{"compound": "lead tin telluride (PbSnTe₂)", "space_group": "P4/mmm", "system": "[001] axis strained by +2.4%, remaining dimensions unchanged", "method": "r2SCAN meta-GGA", "average distance from each atom to its closest neighbor [angstrom]": 3.229, "min. Pb–1NN distance [angstrom]": 3.229, "longest Pb–X distance (X = first-shell neighbor) [angstrom]": 3.307}
{"compound": "Pb₃HfZrTiO₉", "space_group": "P3m1", "system": "+2% biaxial strain in (0001), no Poisson relaxation", "method": "PBE0", "calculated band gap [eV]": 4.78}
{"compound": "OsPAs", "space_group": "Pmn2₁", "system": "under an applied pressure of 8 GPa", "method": "DFT (PBE)", "cell volume per atom [Å³ per atom]": 15.5}
{"compound": "rutile WO2", "space_group": "P42/mnm", "method": "DFT (PBEsol)", "cell volume per atom [Å³ per atom]": 10.9, "observed": "WO2 (P21/c): volume = 11.09 Å³/atom (diffraction)"}
{"compound": "rutile TiO₂", "system": "(001) in-plane biaxial strain of -1.5%", "method": "GFN1-xTB (tight binding)", "mh* (harmonic average over directions) [m_0]": 0.806, "energy difference ΔE with respect to the unstrained lattice [meV/atom]": 3.359, "mean in-plane normal stress in the tension-positive convention [GPa]": -3.978, "observed": "unstrained TiO2 (anatase, I41/amd): hole mass = 0.8 m_e (298 K)"}
{"compound": "TlInClBr", "space_group": "P4mm", "method": "GW (G0W0 from PBE)", "remark": "doubtful: the step to a band edge, which was taken from another method's bands, may not hold here", "calculated band gap [eV]": 2.80}
{"compound": "Si5CGe4", "space_group": "Imm2", "method": "DFT (PBEsol)", "remark": "doubtful", "G_Hill [GPa]": 64.75, "VRH-averaged elastic modulus E [GPa]": 157.6, "ν (Hill average)": 0.217, "empirically predicted hardness HV [GPa]": 9.777, "longitudinal sound velocity vl (polycrystalline) [km s⁻¹]": 6.713, "transverse acoustic velocity vT in polycrystalline form [km s⁻¹]": 4.036}
{"compound": "hafnium zirconium nitride (HfZr₂N₃)", "space_group": "P6₃/mmc", "method": "PET-OMat-S (machine-learned potential)", "remark": "without LO-TO splitting", "maximum zone-center phonon frequency (no LO-TO splitting) [cm^-1]": 623}
{"compound": "GeSi₃C₆", "space_group": "R3m", "system": "under an applied pressure of 1 GPa", "method": "GFN1-xTB (tight binding)", "cell volume per atom [Å³ per atom]": 10.6}
{"compound": "hafnium zirconium tin selenide (HfZrSnSe₆)", "system": "freestanding sheet", "method": "DFT (PBE)", "electron affinity χ [eV]": 5.68}
{"compound": "IrPtNi2Si4", "space_group": "Pm", "method": "DFT (PBEsol)", "min. Ni–1NN distance [angstrom]": 2.277, "longest Ni–X distance (X = first-shell neighbor) [angstrom]": 2.851}
{"compound": "Al4HfZrC5", "space_group": "R3m", "system": "-0.75% biaxial strain in the (0001) plane", "method": "PET-OMat-S (machine-learned potential)", "cell volume per atom [Å³ per atom]": 11.9}
{"compound": "HfTiZr2O8", "space_group": "I-42m", "system": "+1.5% biaxial strain in the (110) plane", "method": "DFT (PBE)", "lowest zone-centre optic mode frequency (negative when imaginary) [cm^-1]": 77.03, "ε∞ (isotropic average)": 5.558, "directionally averaged long-wavelength refractive index": 2.357}
{"compound": "zirconium sulfide (ZrS₂)", "system": "freestanding sheet, εxx = +1.5%, other strain components zero, x ∥ shortest lattice vector", "method": "SCAN", "calculated band gap [eV]": 1.59}
{"compound": "LaYH₆O₆", "space_group": "P6̄", "system": "lattice fixed to that of YInH₆O₆", "method": "LAK", "mh* (harmonic average over directions) [m_0]": 1.082}
{"compound": "MnFe₂Ni₉ intermetallic", "space_group": "P4/mmm", "method": "DFT (PBE)", "net magnetization [Bohr magnetons per atom]": 1.21}
{"compound": "tungsten molybdenum selenide (WMoSe₄)", "system": "freestanding sheet, in-plane εxx = εyy = +1%", "method": "r2SCAN meta-GGA", "average distance from each atom to its closest neighbor [angstrom]": 2.538, "thickness t measured between outermost atomic centres [angstrom]": 3.297, "min. Se–1NN distance [angstrom]": 2.535, "longest Se–X distance (X = first-shell neighbor) [angstrom]": 2.547}
{"compound": "Na₂SO₄-V", "method": "HSE06 hybrid DFT", "calculated minimum direct band gap [eV]": 7.078}
{"compound": "titanium chromium aluminum carbide (TiCrAlC)", "space_group": "P3m1", "system": "under an applied pressure of 6 GPa", "method": "r2SCAN meta-GGA", "average DOS within approximately ±0.4 eV of the Fermi level [states/eV per atom]": 0.575}
{"compound": "zirconium molybdenum titanium silicide (Zr₃MoTi₄Si₈)", "space_group": "Pmm2", "method": "DFT (PBE)", "crystallographic density Dx [g/cm³]": 5.045, "average distance from each atom to its closest neighbor [angstrom]": 2.611, "lattice constant a [angstrom]": 3.713, "lattice parameter b [angstrom]": 7.432, "unit-cell parameter c [angstrom]": 9.372, "avg. NN distance at the Mo site (12 neighbors) [angstrom]": 2.842}
{"compound": "tin carbide (Sn₅C)", "space_group": "P3m1", "method": "SCAN", "cell volume per atom [Å³ per atom]": 28.6}
{"compound": "Mo2S3Se", "system": "sheet", "method": "SCAN", "electron band mass [m_0]": 0.44}
{"compound": "hcp Al", "space_group": "P6₃/mmc", "system": "(0001) in-plane biaxial strain of -1.6%", "method": "SevenNet-l3i5 (machine-learned potential)", "energy difference ΔE with respect to the unstrained lattice [meV/atom]": 3.387, "mean in-plane normal stress in the tension-positive convention [GPa]": -2.254}
{"compound": "Sn₂Pb₂SSe₃", "space_group": "Pm", "method": "DFT-LDA", "remark": "doubtful: it includes the strain energy of another functional's geometry", "E_form [eV per atom]": -0.46}